Simulation summary

formula & symmetry & case & measured & functional & remark & result \\
\hline
W$_{2}$Au intermetallic & I4/mmm & - & - & DFT-r2SCAN & - & density ρ 19.16 g/cm³; average nearest-neighbor distance ⟨d$_{NN}$⟩ 2.709 angstrom; cell parameter a 2.709 angstrom; c 13.33 angstrom; average nearest-neighbor distance at the 12-coordinate W site 2.862 angstrom \\
TiTaCr2N4 & Pmm2 & at 4.5 GPa & - & DFT-r2SCAN & doubtful & reflectivity R(λ = 589 nm) 47.99 %; refractive index n (λ = 589 nm) 1.932; refractive index n (λ = 193 nm) 2.339 \\
In$_{5}$Br$_{4}$I & C2/m & +2.4% shear strain between [001] and [010] & - & DFT-r2SCAN & - & average nearest-neighbor distance ⟨d$_{NN}$⟩ 3.224 angstrom; minimum distance from I to its nearest neighbors 3.459 angstrom; largest I–ligand distance in the first coordination shell 3.527 angstrom \\
strontium zirconium titanium oxide Sr$_{2}$ZrTiO$_{6}$ & P4/mmm & - & - & DFT-HSE06 & - & calculated E$_{g}$ (direct) 3.702 eV \\
C$_{2}$H$_{3}$CuClN & P2$_{1}$/m & on the lattice of C2H3AuClN & - & HSE06+D3(BJ) & - & optical absorption threshold at 10 per micron 4.707 eV; reflectivity R(λ = 589 nm) 7.711 %; refractive index n (λ = 589 nm) 1.769; optical extinction coefficient at a wavelength of 589 nm 0.000; refractive index n (λ = 193 nm) 1.696; optical extinction coefficient at a wavelength of 193 nm 0.689 \\
Ti$_{4}$CrNbSi$_{2}$C$_{8}$ & Pm & - & - & DFT-PBEsol & - & density of electronic states g(E) within roughly 0.4 eV on either side of the Fermi level 0.358 states/eV per atom; DOS spin polarization near E$_{F}$ 17.25 %; highest spin magnetic moment among all atomic sites 1.109 μB \\
barium titanium oxide BaTiO$_{3}$ & Amm2 & - & BaTiO3 (P4mm): electron mass 6.5 m_e & GLLB-SC & - & effective mass of electrons 0.98 m_e \\
copper mercury tin selenide Cu$_{2}$HgSnSe$_{4}$ & Fmm2 & - & Cu2HgSnSe4 (tetragonal, I-42m): band gap 0.17 eV & M06-SX & - & calculated E$_{g}$ 0.55 eV \\
Na2NiPbO4 & P2/m & - & - & BEEF-vdW & - & highest spin magnetic moment among all atomic sites 1.545 μB \\
gallium antimonide GaSb & P4$_{2}$/mnm & - & GaSb (sphalerite, F-43m): band gap 0.72 eV & DFT-HSE06 & - & calculated E$_{g}$ (direct) 0.753 eV \\
Zr5Te4 & I4/m & +0.8% biaxial strain in the (001) plane & - & DFT-r2SCAN & - & density of electronic states g(E) within roughly 0.2 eV on either side of the Fermi level 0.609 states/eV per atom; strain energy 1.310 meV atom⁻¹; half-trace of the in-plane stress tensor (compression negative) 1.005 GPa \\
Mg$_{2}$SbN$_{3}$ & C2/c & - & - & DFT-PBEsol & - & atomic volume 12.7 Å3/atom \\
indium oxide In$_{2}$O & P$\bar{3}$m1 & - & - & DFT-HSE06 & - & calculated E$_{g}$ 0.00 eV \\
body-centered cubic Ag & - & +3.6% uniaxial strain along [001] & unstrained Ag (Fm-3m): volume 16.87 Å³/atom (diffraction) & DFT-r2SCAN & - & atomic volume 17.4 Å3/atom \\
ZnHgSSe & P6$_{3}$mc & - & - & DFT-HSE06 & - & ΔE$_{f}$ -0.56 eV atom⁻¹ \\
lanthanum lutetium oxide LaLuO$_{3}$ & P2/c & - & - & DFT-HSE06 & doubtful: it includes the strain energy of another functional's geometry & ΔE$_{f}$ -3.53 eV atom⁻¹ \\